First-principles data

According to PBEsol+D3, CdHgSTe in P3m1 (+1% uniaxial strain along [0001]) has a calculated band gap of 0.00 eV. According to DFT-LDA, CaZnO₂ in R3̄m (remark: doubtful: it includes the strain energy of another functional's geometry) has a formation energy of -2.34 eV per atom. According to Stillinger-Weber (force field), HgZnSeTe in R3m (-3% biaxial strain in the (10-10) plane) has a volume of 27.0 Å³ per atom. According to LAK, NbW₂Mo in Pmmm has a density of states within about 0.2 eV of the Fermi level of 0.377 states/eV per atom and a mean Fermi velocity of 7.919 10⁵ m/s. At the PET-OMAD-S (machine-learned potential) level, Cu6GaPb in Pmm2 shows a lowest optical phonon at the zone centre (negative if imaginary) of 67.89 cm⁻¹. At the EAM (force field) level, alpha-Zr in P63/mmc (at 4 GPa) shows a volume of 22.5 Å³ per atom. As measured, Zr (P63/mmc) at ambient pressure has a volume of 23.28 Å³/atom (diffraction). At the HSE06 hybrid DFT level, Li₂VSe₂ in P4̄m2 shows a largest spin moment on one atom of 2.606 μB. At the DFT (PBE) level, RbKLu₂S₄ in C2/m shows a density of 4.833 g/cm³, a mean distance to the nearest neighbour of 2.848 Å, a lattice constant a of 15.21 Å, a lattice constant b of 3.988 Å, a lattice constant c of 6.909 Å and a β of the conventional cell of 98.65 °. At the DFT (PBE) level, Be₅Zn in P6/mmm shows a density of states within about 0.2 eV of the Fermi level of 0.187 states/eV per atom, a shear modulus (Hill average) of 95.79 GPa, a Young's modulus (Hill average) of 221.7 GPa, an elastic constant C11 of 223.7 GPa, an elastic constant C12 of 71.14 GPa and an elastic constant C13 of 24.90 GPa. According to DFT (PBE), Ta₂NbAl₉ in Fmmm has a lattice constant a of 5.457 Å, a lattice constant b of 8.594 Å, a lattice constant c of 16.37 Å, a density of 6.036 g/cm³ and a mean distance to the nearest neighbour of 2.726 Å. According to PET-OMAD-S (machine-learned potential), Mg₂Hg₂SeTe₃ in Fmm2 has a formation energy of -0.52 eV per atom. According to DFT (PBEsol), cadmium phosphide in Pn3̄m has a density of 5.705 g/cm³, a mean distance to the nearest neighbour of 2.662 Å, a lattice constant a of 6.148 Å and a mean distance from the P site to its 6 nearest neighbours of 2.662 Å. As measured, Cd3P2 (Pn-3m) has a = 6.06 Å (diffraction). As measured, Cd3P2 (P42/nmc) has a density of 5.6 g/cm³ (300 K, X-ray).